DFT results

Task: estimate the B1WC result for monoclinic ordered Ba1.5Sr0.5MgSi2O7 (space group Cm) (+3% uniaxial deformation along [010]).
Answer: computed bandgap 5.9 eV

Task: estimate the optB88-vdW result for tetragonal Sn3Ni4CoY2 (space group P-4m2).
Answer: density of states N(E) averaged over approximately EF ± 0.2 eV 0.927 states/eV per atom, spin polarization around the Fermi energy -24.11 % and highest spin magnetic moment among all atomic sites 1.499 μ_B

Q: What does DFT-HSE06 give for tetragonal Ba3GeS4 (space group P4/mmm)?
A: The cell volume per atom is 30 A^3/atom.

Q: What does DFT-PBEsol give for pyrite-type SnO2 (space group Pa-3)?
A: The cell volume per atom is 11 A^3/atom.
Experimentally, SnO2 (P42/mnm) has a volume of 11.91 Å³/atom (diffraction).

Q: What does DFT-HSE06 give for cubic CoMn2Cr (space group Fm-3m) (remark: doubtful: the cells may be in different spin or electronic states, so their differences needn't come from the stated change)?
A: The density of states N(E) averaged over approximately EF ± 0.2 eV is 0.161 states/eV per atom, the spin polarization around the Fermi energy is 99.68 % and the highest spin magnetic moment among all atomic sites is 3.797 μ_B.

Q: What does DFT-HSE06 give for tetragonal HgZnCuBSe4 (space group I-4) (+1% axial strain along [100] at fixed cross-section)?
A: The computed direct gap Eg,dir is 1.254 eV and the hole eff. mass (directional harmonic avg.) is 0.305 m0.

Task: estimate the DFT-PBEsol result for tetragonal ordered Ti0.8Zr0.2Fe (space group P4/mmm) (remark: without LO-TO splitting).
Answer: highest Γ-point phonon frequency 384 cm-1

Task: estimate the DFT-PBEsol result for NbSi2C3 (space group P3m1) (at 9 GPa).
Answer: cell volume per atom 11 A^3/atom

Task: estimate the DFT-PBEsol result for tetragonal Nb7Ge (space group I4/mmm) (+1.5% uniaxial deformation along [110]).
Answer: cell volume per atom 17 A^3/atom

Task: estimate the DFT-PBEsol result for rhombohedral MoV3Nb2 (space group R-3m) (-3% equibiaxial strain in (0001)) (remark: doubtful: the average over energy may be far from the value at the Fermi level itself, and can even change the other way).
Answer: density of states N(E) averaged over approximately EF ± 0.2 eV 0.726 states/eV per atom

Q: What does sX-LDA give for tetragonal HfCs2Br5I (space group I4mm) (+1% equibiaxial strain in (110))?
A: The computed direct gap Eg,dir is 3.345 eV.

Task: estimate the WC result for tetragonal AuNiCr2 (space group P4/mmm).
Answer: total magnetic moment per atom 0.0 μB/atom

Q: What does DFT (LDA) give for cubic CoNi (space group Pm-3m)?
A: The density of states N(E) averaged over approximately EF ± 0.2 eV is 1.816 states/eV per atom, the average Fermi velocity is 2.003 10⁵ m/s, the spin polarization around the Fermi energy is -82.16 % and the highest spin magnetic moment among all atomic sites is 1.616 μ_B.
Experiment gives CoNi (Fm-3m) an ordered moment of 1.8 μB (for Co, neutron diffraction).

Q: What does DFT-PBEsol give for tetragonal Sb2CrO2S3 (space group I4/mmm) (AFM stacking of FM (001) layers)?
A: The cell volume per atom is 16 A^3/atom.

Task: estimate the DFT-r2SCAN result for tetragonal NiCo3Zr2Si4 (space group P-4m2) (remark: doubtful).
Answer: cell volume per atom 13 A^3/atom

Task: estimate the SevenNet-l3i5+D3(BJ) (machine-learned potential) result for rhombohedral GaIn6P7 (space group R3).
Answer: lowest zone-centre optic mode frequency (negative when imaginary) 76.83 cm-1

Q: What does PET-OMAD-S (machine-learned potential) give for tetragonal CdPb3Se4 (space group I4/mmm) (at 6 gigapascals)?
A: The cell volume per atom is 25 A^3/atom.

Task: estimate the DFT-PBEsol result for monoclinic Al4GaInSb2As4 (space group C2/m).
Answer: formation energy -0.1 eV per atom

Q: What does DFT-PBEsol give for monoclinic CuPt4NiCo4 (space group Cm) (at 1.5 gigapascals)?
A: The total magnetic moment per atom is 0.9 μB/atom.

Task: estimate the EAM (force field) result for Mg2Al (space group C2/c).
Answer: bulk elastic modulus 46 GPa

Q: What does DFT-r2SCAN give for rhombohedral Ge7Si6C3 (space group R3m) (at 6 gigapascals)?
A: The lattice parameter a is 3.566 Å, the c is 71.93 Å, the density is 4.483 g/cm^3, the mean nearest-neighbour distance is 2.143 Å, the shortest C–neighbor distance in the first coordination shell is 1.962 Å and the maximum distance from C to its first-shell neighbors is 2.139 Å.

Task: estimate the rVV10 result for tetragonal C4H12Cl2CuN20 (space group P4nc).
Answer: elastic stiffness constant C44 8.53 GPa, highest spin magnetic moment among all atomic sites 0.637 μ_B, Voigt-Reuss-Hill Poisson ratio ν_VRH 0.312, polycrystalline longitudinal elastic wave velocity vl 4.233 km/s, polycrystalline shear wave velocity 2.211 km/s and ΘD (elastic) 340.8 K

Q: What does DFT-PBEsol give for U2SbN2 (space group P-3m1)?
A: The density of states N(E) averaged over approximately EF ± 0.2 eV is 1.727 states/eV per atom, the spin polarization around the Fermi energy is 74.51 %, the modulus of rigidity (Hill average) is 72.23 GPa, the Young's modulus E in the Hill approximation is 184.7 GPa, the elastic stiffness constant C11 is 236.7 GPa and the elastic stiffness constant C12 is 118.2 GPa.

Task: estimate the DFT-HSE06 result for tetragonal ZrNCl (space group P4/nmm) (constrained to the UNCl lattice).
Answer: computed direct gap Eg,dir 3.344 eV
Experiment gives unstrained ZrNCl (R-3m) a smallest direct gap of 3.4 eV (at an unstated temperature, by optical absorption).

Task: estimate the DFT-HSE06 result for HgAl4Sb4Te (space group R3m) (remark: doubtful: it includes the strain energy of another functional's geometry).
Answer: formation energy -0.3 eV per atom

Task: estimate the HISS result for monoclinic AuTa2 (space group C2/m) (constrained to the V2Au lattice).
Answer: computed bandgap 0.0 eV

Task: estimate the r2SCAN+D3(BJ) result for trigonal LaHBrI (space group P-3m1).
Answer: hole eff. mass (directional harmonic avg.) 1.851 m0, modulus of rigidity (Hill average) 14.77 GPa, Young's modulus E in the Hill approximation 36.58 GPa, elastic stiffness constant C11 76.94 GPa and elastic stiffness constant C12 17.84 GPa

Q: What does mBEEF give for hexagonal InNi2 (space group P63/mmc)?
A: The cell volume per atom is 14 A^3/atom.
When it is measured, the volume is 12.97 Å³/atom (diffraction).

Q: What does PBEsol+DMFT give for monoclinic NiCo4Rh3 (space group Pm)?
A: The largest paramagnetic-state d-shell local moment at long times is 0.927 μ_B, the largest equal-time local magnetic moment of any d shell is 1.706 μ_B and the quasiparticle mass enhancement is 2.103.

Task: estimate the DFT (LDA) result for Re2IrNi3Ga2 (space group P-4m2) (remark: without LO-TO splitting).
Answer: highest Γ-point phonon frequency 258 cm-1

Task: estimate the v2-sregTM result for Cd3HgS3Se (space group Amm2).
Answer: effective mass of electrons 0.09 m0

Q: What does DFT-PBEsol give for triclinic ordered Sr0.5Ca0.5Si2O5 (space group P1) (remark: doubtful)?
A: The hole eff. mass (directional harmonic avg.) is 2.491 m0.